At the r2SCAN level, Rb2NpO5 [P4/mmm, No. 123] shows a cell volume per atom of 21.4 A^3/atom.
According to r2SCAN+rVV10, C14H16AlNS2 [P-1, No. 2] has a cell volume per atom of 10.3 A^3/atom.
According to r2SCAN, Ag2SnF7 [C2/c, No. 15] has a cell volume per atom of 13.5 A^3/atom.
At the r2SCAN+U level, MnP2O7 [P21/c] shows a cell volume per atom of 11.5 A^3/atom.
At the r2SCAN level, SrYOsO6 [P-31c] shows a cell volume per atom of 15.1 A^3/atom.
At the r2SCAN+U level, Mg6ZnVO8 [P4/mmm] shows a cell volume per atom of 9.5 A^3/atom.
According to r2SCAN, CaH4P2O8 [P-1, No. 2] has a cell volume per atom of 10.8 A^3/atom. As measured, it has a volume of 10.05 Å³/atom (diffraction).
At the r2SCAN level, La2Y3Co [P-1, No. 2] shows a cell volume per atom of 30.8 A^3/atom.